Calculations on Fe3PtCo2 (space group Cmmm) with PET-OMat-S (machine-learned potential) yield a volume per atom of 12.2 Å³ per atom.
Calculations on Al2NP (space group P3m1, trigonal) (+0.5% isotropic strain within the (0001) plane) with vdW-DF2 yield a volume per atom of 16.0 Å³ per atom.
Calculations on Ba4Cd2Sb3P (space group Cm, monoclinic) with r2SCAN+rVV10 yield a volume per atom of 35.8 Å³ per atom.
Calculations on La2SbS (space group C2/m) with MACE-MPA-0 (machine-learned potential) yield a volume per atom of 30.6 Å³ per atom.
Calculations on CuCoP (space group F-43m, cubic) with HSE06 hybrid DFT yield a volume per atom of 12.1 Å³ per atom.
Calculations on Hf2ZrCN2 (space group I4mm, tetragonal) with r2SCAN meta-GGA yield a volume per atom of 12.1 Å³ per atom.
With BEEF-vdW, we obtain for Al5P3Bi2 (space group R3m, rhombohedral) a volume per atom of 25.4 Å³ per atom.
With DFT (PBEsol), we obtain for InAlN2 (space group Pmm2, orthorhombic) a volume per atom of 12.8 Å³ per atom.
When CuAlS2 (I-42d) is measured, the volume is 18.57 Å³/atom (diffraction). With r2SCAN+D3(BJ), we obtain for chalcopyrite CuAlS2 a volume per atom of 18.1 Å³ per atom.
Calculations on MgCuZn2 (space group Cmmm, orthorhombic) with r2SCAN+D4 yield a volume per atom of 14.4 Å³ per atom.
With DFT-LDA, we obtain for Pb7STe6 (space group R-3m, rhombohedral) a volume per atom of 30.9 Å³ per atom.
With vdW-DF3-opt1, we obtain for Ba2CaGaO (space group P4/mmm) a volume per atom of 27.8 Å³ per atom.
With optB88-vdW, we obtain for Z-phase TaCrN (space group P4/nmm, tetragonal) a volume per atom of 11.1 Å³ per atom.
Calculations on Al4SeS5 (space group P1, triclinic) with AM05 yield a volume per atom of 22.6 Å³ per atom.
With r2SCAN meta-GGA, we obtain for SrCu2S2 (space group P-3m1, trigonal) a volume per atom of 18.5 Å³ per atom.
With EAM (force field), we obtain for TaPt5 (space group Cmmm, orthorhombic) a volume per atom of 15.5 Å³ per atom.
With r2SCAN+D3(BJ)-ATM+SOC, we obtain for γ-Nb4N3 a volume per atom of 11.8 Å³ per atom.
With r2SCAN meta-GGA, we obtain for Ga5N2As3 (space group R3m, rhombohedral) (pressure: 3 GPa) a volume per atom of 17.4 Å³ per atom.
With DFT-LDA, we obtain for BiSbOS2 (space group P4/nmm, tetragonal) (+1.5% isotropic strain within the (001) plane) a volume per atom of 20.4 Å³ per atom.
Calculations on BaPt4Ga (space group F-43m, cubic) with SCAN+rVV10 yield a volume per atom of 18.6 Å³ per atom.
With HSE06+D3(BJ), we obtain for Au2Br3Cl (space group Pm, monoclinic) (pressure: 2 GPa) a volume per atom of 24.8 Å³ per atom.
With PET-MAD-S 1.6 (machine-learned potential), we obtain for MgCdZnTeSe2 (space group C2, monoclinic) a volume per atom of 27.9 Å³ per atom.
When GeO2 (P42/mnm) is measured, the volume is 9.21 Å³/atom (diffraction). With HSE06 hybrid DFT, we obtain for GeO2 (space group P21/c, monoclinic) a volume per atom of 15.9 Å³ per atom.
Calculations on TaZrN2 (space group P-62m, hexagonal) with PET-OMAD-S (machine-learned potential) yield a volume per atom of 11.3 Å³ per atom.